First-principles data

Formula, Space group, Case, Method, Remark, Result, experiment
SnGe2SiO8, #6, -1.5% uniaxial strain along [010], rSCAN, -, calculated Eg (direct) 2.563 eV, -
ordered CdS0.5Te0.5, #156, -, PBEsol, -, mean atomic volume 29 A^3/atom, -
Zr10AlIn6Sn, #162, -, r²SCAN, -, mean atomic volume 22 A^3/atom, -
zincblende BP, #216, -, PBE, without LO-TO splitting, highest Γ-point phonon frequency 801 cm-1, "highest zone-centre phonon = 794 cm⁻¹ (zinc blende, 300 K, Raman scattering)"
Al5InN4As2, #8, -2.4% uniaxial strain along [001], PBEsol, -, "N(E) within ~0.4 eV of EF 0.045 states/eV per atom; E_strained − E_unstrained 2.982 meV atom⁻¹; σ (uniaxial, tension positive) -2.750 GPa", -
ordered PbS0.5Se0.5, #166, -, PBE, without LO-TO splitting, highest Γ-point phonon frequency 184 cm-1, -
neighborite (NaMgF3), -, "+4.5% uniaxial strain along [100], other dimensions held", PBEsol, -, mean NN distance 2.061 Å; minimum first-shell coordination distance d_min of Na 2.312 Å; longest Na–neighbour distance in the first coordination sphere 2.728 Å, -
CuCdSn2O6, #146, -, PBE+D3(BJ), -, N(E) within ~0.2 eV of EF 0.368 states/eV per atom; spin polarization ratio near the Fermi energy -99.09 %; maximum spin magnetic moment on a single atom 0.689 Bohr magnetons, -
NiBr2, #166, +0.8% biaxial strain in the (0001) plane, vdW-DF-C09, "doubtful: differences from other cells or methods may come from unequal k-meshes, smearings or other settings", lowest optical phonon frequency at Γ (imaginary shown as negative) 109.0 cm-1, -
MnBr2, #12, -0.8% biaxial strain in the (001) plane, LDA+U, -, maximum spin magnetic moment on a single atom 4.557 Bohr magnetons, "unstrained MnBr2 (trigonal, P-3m1): ordered moment = 5 μB (for Mn, 1.35 K)"
TiSi2O6, #21, -0.8% uniaxial strain along [010], r²SCAN, -, mean atomic volume 16 A^3/atom, -
In3GaTe2Se2, -, "sheet, +1% uniaxial strain in its plane, at right angles to a shortest lattice vector", LDA, doubtful, ionisation energy 5.7 eV, -
Mn2P, #189, spins ferromagnetic, PBE, -, lattice constant a 6.077 Å; c 3.261 Å; volumetric mass density 6.729 g cm⁻³; mean NN distance 2.323 Å, "Mn2P (Fe2P type (C22), P-62m): a = 6.09 Å (X-ray diffraction); Mn2P (Fe2P type, P-62m): density = 6.32 g/cm³"
ZnMnTe2, #160, -, PBEsol, not the ground state; doubtful: the smearing may have much effect on the result, net spin moment 1.2 Bohr magnetons per atom, -
HfZrNbN3, #107, +2% biaxial strain in the (001) plane, r²SCAN, -, mean atomic volume 12 A^3/atom, -
defect chalcopyrite HgIn2Se4, -, -1.5% biaxial strain in the (001) plane, PET-MAD-S 1.6 (machine-learned potential), -, lowest optical phonon frequency at Γ (imaginary shown as negative) 41.17 cm-1, -
B2 NiSi, #221, -, RPBE, -, formation energy -0.2 eV per atom, NiSi (Pnma): formation enthalpy = -86.3 kJ/mol
ordered Mo0.75W0.25S2, -, "sheet, +0.8% biaxial strain in its plane", GFN1-xTB (tight binding), -, "E_strained − E_unstrained 1.409 meV atom⁻¹; average in-plane stress σ2D (+ tensile, − compressive) 0.899 N/m", -
perovskite LaScO3, -, +3% uniaxial strain along [001], PBEsol, -, lattice constant a 5.703 Å; unit-cell edge length b 7.972 Å; c 5.808 Å; volumetric mass density 5.832 g cm⁻³; mean NN distance 2.156 Å; minimum first-shell coordination distance d_min of La 2.394 Å, "LaScO3 (Pnma): a = 5.791, b = 8.095, c = 5.68 Å (diffraction, on the paper's own axes); unstrained LaScO3 (perovskite, Pnma): density = 5.786 g/cm³ (from unit-cell volume)"
CsI, #221, on the lattice of TlI, r²SCAN, -, incompressibility 38 GPa, "unstrained CsI (CsCl type, Pm-3m): bulk modulus = 12.6 GPa (286 K, adiabatic, from single-crystal constants, ultrasonic pulse)"
Ti2CN, #123, +1% uniaxial strain along [100], r²SCAN, -, "DOS at the Fermi level 0.307 states/eV per atom; average electron speed at the Fermi level 6.238 10⁵ m/s; E_strained − E_unstrained 1.530 meV atom⁻¹; σ (uniaxial, tension positive) 4.947 GPa", -
ordered Zr0.25Ti0.75O2, #21, -, PBE, -, longest O–neighbour distance in the first coordination sphere 2.126 Å, -
ThZr2O6, C2/m, -, PBEsol, -, incompressibility 141 GPa, -
Y3NiAlS7, #173, spins ferromagnetic, HSE06, -, maximum spin magnetic moment on a single atom 1.478 Bohr magnetons, -